DFT results

GGA-PBEsol run on Hf5ZrC2N4 (#164), neutral vacant Hf site (Va_Hf) (site 1 of 3), 36-atom supercell, referenced to the pure elements finished: formation enthalpy = 2.9 eV
GGA-PBEsol run on (110) NaSrAs surface (#216), 7.6-Å-thick slab finished: conduction band minimum below the vacuum level = 2.9 eV
r2SCAN+D4 run on (100) In5AsSb4 surface (#82), 15.2-Å-thick slab finished: γ_surf = 0.7 J/m²
SG4 run on (110) Au5Ag4Zn4 surface (#87), 21.3-Å-thick slab (remark: doubtful: it includes the strain energy of another functional's geometry) finished: γ_surf = 1.2 J/m²
r²SCAN run on face-centered cubic gold, Y on a lattice site (Y_Au), substituted fraction x = 1/27 (remark: doubtful) finished: substitution energy E_sub = -2.4 eV
MACE-MPA-0+D3(BJ) (machine-learned potential) run on KHO (#14) finished: average volume per atom = 14 Å³/atom; vs measured: volume = 14.04 Å³/atom (diffraction)
r2SCAN+rVV10 run on TiMn2S6 (#12), ultrathin sheet, N = 2 layers finished: conduction band minimum below the vacuum level = 5.7 eV
r2SCAN+SOC run on SrIrGe2 (#15), Na dopant on a Sr site (Na_Sr), substituted fraction x = 1/8 finished: electronic density of states near the Fermi level (within about 0.4 eV) = 0.445 states/eV per atom
r²SCAN run on (311) WRh3 surface (#221), 10.4-Å-thick slab finished: γ_surf = 2.8 J/m²
HSE run on MgLa2O4 (Cmce), (110) surface, 12.5 Å film finished: computed bandgap = 4.4 eV
GGA-PBEsol run on Mg3V2O8 (R-3m) finished: E_form = -2.6 eV atom⁻¹
LDA run on GaAl6As7 (#119), neutral interstitial H (H_i), 28-atom supercell, referenced to the pure elements (remark: doubtful: it includes the strain energy of another functional's geometry) finished: formation enthalpy = 1.5 eV